Task: estimate the DFT (PBEsol) result for Pt<sub>2</sub>Al in Fm-3m.
Answer: atomic volume 15.9 Å3/atom

Q: What does DFT-LDA give for Be4Se3O in P-43m?
A: The atomic volume is 13.6 Å3/atom.

Q: What does HSE06 hybrid DFT give for NbRhPtZn in F222?
A: The atomic volume is 14.8 Å3/atom.

In experiments on ZrRh3 (Pm-3m), the volume is 14.68 Å³/atom (diffraction).
Q: What does PET-MAD-S 1.6 (machine-learned potential) give for L12 ZrRh<sub>3</sub> in Pm-3m?
A: The atomic volume is 15.2 Å3/atom.

Q: What does BEEF-vdW give for InSnIBr<sub>2</sub> in C2/m?
A: The atomic volume is 41.7 Å3/atom.

Task: estimate the PET-OMAD-S (machine-learned potential) result for BeCu<sub>2</sub>GeSeS<sub>3</sub> in Cm.
Answer: atomic volume 17.5 Å3/atom

Task: estimate the PET-OMat-S (machine-learned potential) result for ZrTiNb<sub>4</sub>Mo<sub>6</sub> in C2/m.
Answer: atomic volume 17.0 Å3/atom

Q: What does PET-OMat-S (machine-learned potential) give for SrMgTiPt<sub>2</sub> in I-4m2?
A: The atomic volume is 21.5 Å3/atom.

Q: What does GFN1-xTB (tight binding) give for Al<sub>4</sub>PAs<sub>2</sub>Sb in R3m (pressurized to 6 GPa)?
A: The atomic volume is 20.8 Å3/atom.

Task: estimate the PBEsol+D3(BJ) result for Ba<sub>2</sub>InO<sub>3</sub>Br in P4/nmm (-2% (001) biaxial strain).
Answer: atomic volume 18.9 Å3/atom

Task: estimate the r2SCAN meta-GGA result for Sr<sub>2</sub>LaNbO<sub>6</sub> in C2/m.
Answer: atomic volume 15.2 Å3/atom

In the lab, K2B2ZrO6 (R-3m) shows a volume of 12.83 Å³/atom (diffraction).
Q: What does B3PW91 give for K2B2ZrO6 in R-3m?
A: The atomic volume is 13.2 Å3/atom.

Q: What does HISS give for WSe<sub>3</sub> in Imma?
A: The atomic volume is 22.4 Å3/atom.

Q: What does HSEsol give for LiB in P63/mmc?
A: The atomic volume is 10.6 Å3/atom.

Q: What does DFT-LDA give for KLiAl2Si2 in P4mm?
A: The atomic volume is 21.7 Å3/atom.

As measured, ZnS (F-43m) has a volume of 19.09 Å³/atom (diffraction).
Task: estimate the PET-MAD-S 1.6 (machine-learned potential) result for zinc-blende ZnS.
Answer: atomic volume 19.6 Å3/atom